First-principles data

- PbMgCs2P2 (P-4m2): LDA (VWN) density of electronic states g(E) within roughly 0.2 eV on either side of the Fermi level 0.224 states/eV per atom
- Ni2Np (R-3m): PET-OMat-S (machine-learned potential) (remark: doubtful: it relaxed to a cell whose proportions differ from the given one's by over 8%) Voigt–Reuss–Hill shear modulus 43.24 GPa, E_Hill 117.6 GPa, elastic stiffness constant C11 199.5 GPa, elastic stiffness constant C12 111.2 GPa, elastic stiffness constant C13 107.1 GPa, elastic stiffness constant C33 206.5 GPa
- Pt3LaGe (P4mm): DFT (PBEsol) heat of formation -0.93 eV atom⁻¹
- CuGd2O4 (I4/mmm), -1.6% uniaxial strain along [100]: r2SCAN meta-GGA density of electronic states g(E) within roughly 0.2 eV on either side of the Fermi level 0.097 states/eV per atom, spin polarization around the Fermi energy -4.32 %, largest local magnetic moment (spin contribution) 6.745 μB
- ZrP2O6Cl2 (P-3m1): r2SCAN meta-GGA theoretical direct band gap 4.722 eV
- Zn2Cd2SSe3 (P3m1): DFT (PBEsol) (remark: doubtful) one-third of the trace of the high-frequency dielectric tensor 7.331, long-wavelength refractive index n∞ averaged over polarisation directions 2.708
- corundum-type In2S3, -1% uniaxial strain along [11-20]: PET-OMAD-S (machine-learned potential) strain-induced change in total energy 0.507 meV/atom, uniaxial stress (+ tensile, − compressive) -0.745 GPa
- rhodochrosite (MnCO3), -2% uniaxial strain along [0001]: r2SCAN meta-GGA average volume per atom 10.1 Å³/atom [measured: unstrained MnCO3 (R-3c): volume 10.29 Å³/atom (295 K, diffraction)]
- AlY3Mg2 (P-3m1): DFT (PBEsol) average volume per atom 25.0 Å³/atom
- Sn3ZnPt4Ce2 (P-4m2), -2.25% biaxial strain in the (110) plane: SOGGA11 net magnetic moment μ 0.15 μB/atom
- PbZnSeTe (P3m1): DFT (PBEsol) average volume per atom 31.4 Å³/atom
- cubic VC: WC (remark: doubtful: it includes the strain energy of another functional's geometry) heat of formation -0.49 eV atom⁻¹ [measured: formation enthalpy -24.35 kcal/mol (298 K, sample of questionable purity and stoichiometry, combustion calorimetry)]